Simulation summary

Crystal, Symmetry, Case, Functional, Result, experiment
tri-alpha-PbO2-type zinc tantalate, -, -, HSE06, computed least direct gap 4.73 eV; computed band gap with spin-orbit coupling 4.61 eV, band gap = 4.36 eV
cristobalite-type boron arsenate, -, temperature: 300, HSE06, lattice thermal conductivity along c at 300 K by the Boltzmann equation in HSE06 35.67 W/(m K), -
CuCdPt2O6, "Cmmm, orthorhombic", -, r2SCAN+rVV10, density 9.71 g/cm³; energy above competing phases -30 meV/atom; cohesive energy 4.37 eV/atom, -
Sm9Ga4, "I4/m, tetragonal", -, r²SCAN, bulk modulus 51 GPa, -
MgHgSn2P4, "I-4, tetragonal", "bands: hse06, direction: fastest, kelvin: 300, field: 100, length: 50", ensemble Monte Carlo (on r2SCAN's valleys corrected by HSE06), maximum drift velocity of electrons 2.09 10⁷ cm/s; field at which electrons reach 90% of their maximum velocity 9.1 kV/cm; field at the electrons' peak velocity 13 kV/cm; fall of the electrons' velocity between the field of its maximum and twice that field 23 %; drift velocity of electrons at 100 kV/cm 0.88 10⁷ cm/s; mean energy of electrons at 100 kV/cm 0.711 eV, -
orthorhombic calcium titanium trioxide, "Pnma, orthorhombic", -, r2SCANh, computed least direct gap 3.68 eV; density 4.08 g/cm³; energy above competing phases -33 meV/atom, "smallest direct gap = 3.5 eV (orthorhombic perovskite, Gamma-Gamma, approximate), density = 3.98 g/cm³ (298 K)"
Sc3Ge2Se3, "I4/mmm, tetragonal", -, PBEsol, formation energy -1.32 eV per atom, -
TaMo, "P4/nmm, tetragonal", -, r²SCAN, volume 16.7 Å³ per atom, -
BaZn2Sb2, "Pnma, orthorhombic", -, r²SCAN, computed band gap 0.10 eV, -
Mg3ZnO4, "I4/mmm, tetragonal", temperature: 300, "Boltzmann equation in PET-MAD, on a structure that the potential relaxed and DFT didn't", "mean lattice thermal conductivity at 300 K by the Boltzmann equation in a learned potential 19.35 W/(m K); lattice thermal conductivity in its best direction at 300 K by the Boltzmann equation in a learned potential 20.09 W/(m K); lattice thermal conductivity in its worst direction at 300 K by the Boltzmann equation in a learned potential 17.88 W/(m K); ratio of the best direction's lattice thermal conductivity to the worst's at 300 K by the Boltzmann equation in a learned potential 1.12; mean lattice thermal conductivity with one isotope of each element at 300 K by the Boltzmann equation in a learned potential 19.95 W/(m K); mean width of the phonons, as a share of their frequency, at 300 K by the Boltzmann equation in a learned potential 1.67 %", -
Sr4Dy4AgCu2AuTe6Se6, "Pm, monoclinic", -, r2SCAN+rVV10, lattice thermal conductivity in its best direction at 300 K by the Boltzmann equation in r2SCAN 0.79 W/(m K), -
Si28B4C31, "P-43m, cubic", -, DD-RSH-CAM, computed excess of the least direct gap over the band gap by DD-RSH-CAM 0.11 eV, -
GaAlO3, "R-3, rhombohedral", temperature: 300, Boltzmann equation in r2SCAN, "mean lattice thermal conductivity at 300 K by the Boltzmann equation in r2SCAN 16.08 W/(m K); lattice thermal conductivity in r2SCAN at 300 K in the worst direction 15.3 W/(m K); ratio of the best direction's lattice thermal conductivity to the worst's at 300 K by the Boltzmann equation in r2SCAN 1.15; mean width of the phonons, as a share of their frequency, at 300 K by the Boltzmann equation in r2SCAN 1.25 %; share of the lattice thermal conductivity that is tunnelling between modes at 300 K by the Boltzmann equation in r2SCAN 2.87 %", -
rhodium orthovanadate, "P2/c, monoclinic", -, SCAN, formation energy -1.89 eV per atom, -
Cs3Au7, P-1, (110) surface, r2SCAN+rVV10, surface energy 0.55 J/m², -
YTa2NbO6, "Ama2, orthorhombic", -, r²SCAN, lattice thermal conductivity along a at 300 K by the Boltzmann equation in r2SCAN 9.08 W/(m K); lattice thermal conductivity along b at 300 K by the Boltzmann equation in r2SCAN 28.76 W/(m K); lattice thermal conductivity along c at 300 K by the Boltzmann equation in r2SCAN 29.34 W/(m K); free path beyond which half of the heat is carried at 300 K by the Boltzmann equation in r2SCAN 83.6 nm; mean lattice thermal conductivity with one isotope of each element at 300 K by the Boltzmann equation in r2SCAN 22.42 W/(m K); share of the heat-carrying phonons' scattering that is by four-phonon collisions at 300 K by the Boltzmann equation in r2SCAN 3.2 %, -
ScMgAg2, Fm-3m, -, r²SCAN, volume 18.9 Å³ per atom, -
SrRu2As2, I4/mmm, -, r²SCAN, volume 19.9 Å³ per atom, -
KPrSnSe3, "P3m1, trigonal", -, r2SCAN+rVV10, volume 30.1 Å³ per atom, -
Zn3NiTi2O9, "P3c1, trigonal", -, r²SCAN, bulk modulus 202 GPa, -
Pb2Bi2O7, "Cc, monoclinic", -, r²SCAN, bulk modulus 86 GPa, -
2H-vanadium(IV) telluride, -, -, r2SCAN+rVV10, volume 26.2 Å³ per atom, VTe2 (C2/m): volume = 24.47 Å³/atom (diffraction)
Cs2TlCuTiTe4, "P212121, orthorhombic", -, r²SCAN, magnetic moment 0.00 μB per atom, -
ZnCo3S4, "P-4m2, tetragonal", -, r²SCAN, formation energy -0.62 eV per atom, -